| compound | space group | system | expt. | method | remark | result |
|---|---|---|---|---|---|---|
| Pt | Fm-3m | In migration by the vacancy mechanism, fcc, on Pt's site, paired with a vacancy of Pt | - | r²SCAN | - | E$_m$ (3D) 1.18 eV; highest transition-state energy among solute hops 0.64 eV; activation energy for diffusion 1.69 eV; formation energy ΔE$_f$ per vacancy 0.58 eV; solute–vacancy binding energy E$_b$ (E$_b$ > 0 for attraction) 0.06 eV |
| Sn$_2$KCl$_5$ | I4/mcm | (001) face, outermost layer a half-occupied layer of Sn$_2$Cl, subsurface 2 Cl | - | r²SCAN+rVV10 | - | directionally averaged tensile surface stress 0.4 N/m |
| AgPS | Pnma | Cl$_{\mathrm{S}}$ center | - | r²SCAN with HSE06 band edges | - | transition level ε(−1/+1) measured from the VBM 0.43 eV; transition level ε(−1/+1) measured down from the CBM 0.46 eV |
| anticotunnite dimagnesium silicide | - | V$_{\mathrm{Si}}^{×}$ center, in the silicon-rich limit | - | r²SCAN | - | ΔE$_f$ 1.23 eV |
| Bi$_2$Pt$_4$Ti$_3$Sb$_2$ | I$\bar{4}$2m | (110) face, outermost layer Pt, subsurface Ti$_2$Bi$_2$ | - | r²SCAN | - | work function 4.17 eV |
| tolovkite (IrSbS) | - | (111) face, outermost layer 3 S, subsurface Sb, from the bulk band edges | - | r²SCAN | - | IP 6.21 eV |
| ZnSn2O5 | Cmcm | interstitial H | - | r²SCAN with HSE06 band edges | - | transition level ε(0/+1) measured from the VBM 2.72 eV; donor ionization energy (0/+1) 0.02 eV |
| alpha-gallium mononitride | - | F$_{\mathrm{N}}$-O$_{\mathrm{N}}$ | - | r²SCAN | - | pair binding energy (F$_{\mathrm{N}}^{••}$ + O$_{\mathrm{N}}^{•}$ → (F$_{\mathrm{N}}$–O$_{\mathrm{N}}$)$^{•••}$, > 0 is attractive) -0.88 eV; pair binding energy (F$_{\mathrm{N}}^{×}$ + O$_{\mathrm{N}}^{•}$ → (F$_{\mathrm{N}}$–O$_{\mathrm{N}}$)$^{•}$, > 0 is attractive) 0.41 eV |
| TiSc$_2$O$_5$ | Cmc2$_1$ | (010) face, outermost layer O, subsurface O and ScTi, from the bulk band edges | - | r²SCAN | - | electron affinity (EA) 4.13 eV |
| AlIn$_2$F$_5$ | I4mm | - | - | r²SCAN+rVV10 | - | NN Al–F separation 1.70 angstrom; NN In–F separation 2.56 angstrom |
| Ba2S3 | I41md | neutral S vacancy, site 8b at 0 0.32 0.84, S-rich | - | r²SCAN+rVV10 | - | ΔE$_f$ 0.93 eV |
| SiP (silicon monophosphide) | R$\bar{3}$m | (0001) face, outermost layer P, subsurface Si, from the bulk band edges | - | r²SCAN+rVV10 | - | IP 5.05 eV |
| β-germanium disulphide | P2$_1$/c | Sb$_{\mathrm{Ge}}$ center, reduced coordinates (0.34, 0.5, 0.7), position 4e | - | r²SCAN+rVV10 with HSE06 band edges | - | photoluminescence linewidth at room temperature for recombination of a conduction-band electron with the defect in charge state +1 0.48 eV |
| h-BN | P63/mmc | Al on B's site next to B on N's site | - | HSE06 | Al_B–B_N(+4) may not be converged | total magnetic moment in charge state +4 0 μB |
| GaNbO4 | C2/m | - | GaNbO4 (C2): volume 12.59 Å³/atom (diffraction) | r²SCAN | - | volume per atom 12.4 A^3/atom |
| ZnO | P63mc | In migration by the interstitial mechanism, wurtzite, charge +3 | - | r²SCAN | r2SCAN's barrier changed by +0.34 eV from the smaller supercell to the larger, so it may not be converged in the cell's size | energy barrier for migration within the (0 0 1) plane 1.35 eV; upper limit on E$_{mig}$ for 3D diffusion 1.73 eV |
| Ag$_2$W$_2$O$_7$ (silver pyrotungstate) | P$\bar{1}$ | Ag$_{\mathrm{i}}$ center, atomic chemical potentials pinned by the products of host decomposition | - | r²SCAN with HSE06 band edges | further charges may be stable | E$_{form}$ at the VBM (q = +1) -0.52 eV; E$_{form}$ at the VBM (q = -1) 5.76 eV |
| sapphire (aluminium oxide) | - | F$_{\mathrm{O}}$-Ge$_{\mathrm{Al}}$ | - | PBE0 | some electrons of F_O–Ge_Al(-3) may be the host's own | metastable transition level ε(−3/−2) measured from the VBM 7.72 eV |
| K6Co2O7 | P21/c | (10-2) surface, ending in O over K | - | r²SCAN+U | - | calculated E$_{gap}$ at the surface 1.76 eV |
| Mg$_6$GeO$_8$ | Fm$\bar{3}$m | (100) face, outermost layer Mg$_2$GeO$_4$, subsurface O, from the bulk band edges | - | HSE06 | - | IP 7.06 eV |
| Fe$_2$Sr$_3$O$_5$ | Immm | (001) face, outermost layer O, subsurface Sr | - | r²SCAN+U | - | surface energy per unit area 0.74 J/m^2 |
| Ca5Sn2As6 | Pbam | O on As's site, site 4h at 0.07 0.39 0.5, in the growth that favours it most | - | r²SCAN+rVV10 with HSE06 band edges | - | E$_{form}$ at the VBM (q = +1) 1.01 eV; E$_{form}$ at the VBM (q = -1) 2.27 eV |
| orthorhombic La-4310 | Cmce | - | volume 12.16 Å³/atom (diffraction) | r²SCAN+U | - | volume per atom 12.3 A^3/atom |
| Cs$_2$GeSe$_3$ | C2/m | (001) face, outermost layer Se, subsurface Cs | - | r²SCAN+rVV10 | - | directionally averaged tensile surface stress 0.2 N/m |